Simulation summary

Mo1 W2 (001) surface (I4/mmm), 4.7 Å film | BLYP | calculated electronic band gap: 0.0 eV
monoclinic cobalt monogermanide (100) surface (C2/m), 17.1 Å film | DFT (PBEsol) | mean NN distance: 2.349 Å | distance between the top and bottom atomic planes of the slab: 15.73 Å | closest atom–atom distance: 2.275 Å
ordered HgSe0.5Te0.5 (11-20) surface (P3m1), 4.4 Å film | r2SCAN meta-GGA | electron affinity: 3.6 eV
WN (P3m1), neutral B interstitial, under +1% of biaxial strain in the (0001) plane, 36-atom cell, W-rich | DFT (PBEsol) | formation energy: 3.0 eV
N3 Nb1 Ti2 (I4/mmm), point defect Sn_Nb, 1 in 5 | r2SCAN meta-GGA | unit-cell parameter a: 3.068 Å | c: 12.89 Å | average bond length at the dopant site (6 nearest neighbors): 2.139 Å | per-atom volume change ΔV/V0: 1.437 %
TaPt3S2Se6 (Pm), N substituting for S (next to 2 Pt and 1 Ta), 1 in 6 | GFN1-xTB (tight binding) | D(E) averaged from about 0.4 eV below to about 0.4 eV above EF: 0.320 states/eV per atom
sodium azide (C2/m) | MACE-MPA-0 (machine-learned potential) (remark: doubtful) | volume: 16 Å^3/atom
Ge1 N4 Si2 (010) surface (P21/m), 4.4 Å film | DFT (PBEsol) | electron affinity: 5.3 eV
ordered Mg0.8Zn0.2O (R-3m), point defect Zn_Mg (q = 0) (site 2 of 2), 40-atom cell | PBEsol0 | calculated largest energy gap near the Fermi level: 5.882 eV | calculated energy gap between occupied and unoccupied states: 5.882 eV
Co1 Ni1 O2 (11-20) surface (R-3m), 7.0 Å film | r2SCAN meta-GGA | D(E) averaged from about 0.2 eV below to about 0.2 eV above EF: 0.478 states/eV per atom
BiNbSe4, sheet | WC | vacuum work function: 5.6 eV
Ge2TeSe (Pmc21), sheet, 3 layers | rev-vdW-DF2 (remark: doubtful) | electron affinity: 3.8 eV
Cd1 Sb2 Sn1 (11-20) surface (R3m), 4.7 Å film | DFT (PBE) | valence band maximum below the vacuum level: 4.9 eV
WP2 (Cmc21), (010) surface, 11.1 Å film | SevenNet-l3i5 (machine-learned potential) | surface energy σ: 0.8 J m-2
Si4 Ti1 V1 (Amm2) | PET-OMat-S (machine-learned potential) | frequency of the lowest Γ-point optical mode (negative values denote imaginary frequencies): 173.5 1/cm
C5 N1 Ti6 (010) surface (C2/m), 4.5 Å film | r2SCAN meta-GGA | vacuum work function: 4.0 eV
Mg4SSe3 (P-6m2), (11-20) surface, 4.5 Å film | r2SCAN meta-GGA | surface energy σ: 0.5 J m-2
ordered Zr0.5Ti0.5Si2 (110) surface (F222), 6.4 Å film | RPBE | vacuum work function: 3.8 eV
ZrPtS2Se2, I substituting for S (next to 1 Pt and 2 Zr) in a sheet, 25% I | LAK | total spin magnetic moment of the cell: 1 Bohr magnetons | highest spin moment of any atom: 0.307 Bohr magnetons
α-iron (110) surface, 4.0 Å film | BLYP | surface energy σ: 2.0 J m-2; vs lab value: Fe (α (bcc), Im-3m): mean surface energy = 2.2 J/m²
Ca1 Ni2 P2 (100) surface (I4/mmm), 7.7 Å film | DFT (PBE) (remark: doubtful: it includes the strain energy of another functional's geometry) | surface energy σ: 1.2 J m-2
SnSi5 (P3m1) | PET-OMAD-S (machine-learned potential) | Voigt–Reuss–Hill shear modulus: 37.95 GPa | VRH-averaged elastic modulus E: 97.55 GPa | elastic modulus C11: 132.3 GPa | elastic modulus C12: 49.49 GPa | elastic modulus C13: 42.97 GPa | elastic modulus C33: 145.4 GPa
Ba2 O6 Sb1 Sc1 (P4/mmm), point defect Va_O (q = 0) (next to 2 Sb), 40-atom cell | r2SCAN meta-GGA | calculated largest energy gap near the Fermi level: 1.442 eV | calculated energy gap between occupied and unoccupied states: 1.442 eV; vs lab value: undoped Ba2 O6 Sb1 Sc1 (Fm-3m): band gap = 4.2 eV (powder, diffuse reflectance)
lithium peroxide (P-62m), point defect Cl_O (site 2 of 2), 1 in 18 | DFT (PBE) | total spin magnetic moment of the cell: 0.999 Bohr magnetons | highest spin moment of any atom: 0.058 Bohr magnetons